## Ag3AsCa3P2 [P3]
GGA-PBEsol results
bulk modulus B: 75 GPa

## HfO8Ti2Zr [I-4]
r²SCAN results
remark: doubtful: it includes the strain energy of another functional's geometry
E_form: -3.58 eV atom⁻¹

## As3GaIn2 [Cm], ordered variant in Imm2
GGA-PBE results
V/N: 27.6 Å³/atom

## HfO6TiW [Imm2]
GGA-PBE results
E_form: -2.53 eV atom⁻¹

## GeSb2Se4, 2D sheet
rev-vdW-DF2 results
remark: doubtful
CBM depth below vacuum: 4.98 eV

## GaLiO4Si [C2/m]
r²SCAN results
electron effective mass m*: 0.42 m_0

## Bi3LaO8 [Cm], biaxially strained by +4.5% in the (100) plane, cell otherwise fixed
MACE-MPA-0 (machine-learned potential) results
energy difference ΔE with respect to the unstrained lattice: 32.55 meV/atom
mean biaxial stress (tension positive): 6.120 GPa

## AuCo7In4 [P2/m]
WC results
theoretical energy gap: 0.00 eV

## 3C-CSi [F-43m], -1% (111) biaxial strain
GFN1-xTB (tight binding) results
V/N: 11.1 Å³/atom
observed: unstrained CSi (F-43m): volume 10.35 Å³/atom (diffraction)

## CdO6Zn5 [P3m1]
GGA-PBE results
ρ_calc: 5.688 g/cm^3
⟨dNN⟩: 2.010 angstrom
cell parameter a: 3.324 angstrom
lattice parameter c: 16.34 angstrom
average nearest-neighbor distance at the 4-coordinate Cd site: 2.185 angstrom

## LuAlHfO5 [Amm2], at 6 GPa
HSE06@PBE results
theoretical smallest direct gap: 5.752 eV

## BaO2PSb [P4/mmm]
r²SCAN results
E_form: -1.21 eV atom⁻¹